the (100) PtSrGe₃ surface (I4mm) (6.7 Å film) was studied in PBEsol, where its vacuum work function equals 3.97 eV. When TaS2 (P63/mmc) is measured, the work function is 5.6 eV. Within PBE, a nanosheet of TaS₂ (R3̄m) (5 layers) is found to have a vacuum work function of 5.17 eV. the (001) TiHf₂C₃ surface (Immm) (19.1 Å film) was studied in PBEsol, where its surface energy γ equals 3.84 J/m^2. Within HSE06@PBE, the (110) surface of 3C-SiC (F-43m) (10.8 Å film, hydrogen-capped) is found to have an E_vac − E_CBM of 2.91 eV. Within r2SCAN, the (100) CoTh₂N₃ surface (Immm) (3.5 Å film) is found to have a mean density of states in a window of roughly ±0.2 eV centred on EF of 0.432 states/eV per atom, a spin polarization near EF of 31.47 % and a largest atomic spin magnetic moment of 1.102 μ_B. Within r2SCAN, WVSi₄ (C2/m) is found to have a shortest interatomic contact of 2.547 angstrom. Within LDA, SnPbCs₂Br₃Cl₃ (Cmmm) is found to have an electron effective mass of 0.14 mₑ. Within r2SCAN, a nanosheet of BiOBr is found to have an IP of 7.60 eV. Within HSE06@PBE, a nanosheet of ordered W₀.₅Mo₀.₅Te₂ (C2/m) (1 layer) is found to have a calculated band gap of 1.62 eV. A nanosheet of CrAgP₂Se₆ (C2) (2 layers) was studied in rev-vdW-DF2, where its average nearest-neighbour interatomic distance equals 2.326 angstrom, its thickness t measured between outermost atomic centres equals 10.09 angstrom and its mean spacing of neighbouring layers equals 6.690 angstrom. Within PBEsol+D3(BJ), Ga₂NP (P3m1) is found to have a mean density of states in a window of roughly ±0.2 eV centred on EF of 0.080 states/eV per atom. PtMn₃Fe₄ (P4/mmm) was studied in PBE, where its enthalpy of formation equals 0.08 eV/atom.